Compound  Space group  System  Theory  Mean atomic volume [Å3/atom]  measured
CsCl-type CoSi  Pm-3m  -0.5% uniaxial strain along [111]  DFT-PBEsol  10.4  -
yttrium aluminum gallium nitride YAl2GaN4  No. 65  -  SevenNet-l3i5 (machine-learned potential)  10.5  -
intermetallic Fe4Ni3Pt2  No. 44  -  DFT-r2SCAN  12.4  -
ordered ScTe0.5S0.5  No. 166  -  DFT-PBEsol  20.5  -
silver copper gallium telluride AgCu2GaTe4  No. 42  -  PET-OMat-S (machine-learned potential)  28.2  -
magnesium gallium fluoride MgGaF5  No. 15  ε_biax = -1.2% in the (100) plane  DFT-HSE06  11.7  -
C8H16N2O8S2  P-1  at 1.5 GPa  PET-MAD-S 1.6+D3(BJ) (machine-learned potential)  8.4  C8H16N2O8S2 (P-1) at ambient pressure: volume = 9.32 Å³/atom (295 K, diffraction)
Sc3InSe3S3  No. 146  -  DFT-r2SCAN  23.1  -
indium copper titanium chloride InCuTiCl6  No. 149  -  DFT-r2SCAN  26.3  -
intermetallic TiW2Al5  No. 123  -  MACE-MPA-0 (machine-learned potential)  14.9  -
TaSiC2  No. 25  -  DFT-PBEsol  11.4  -
Al4CO4  Cmc21  -  SevenNet-l3i5 (machine-learned potential)  12.7  volume = 12.46 Å³/atom (diffraction)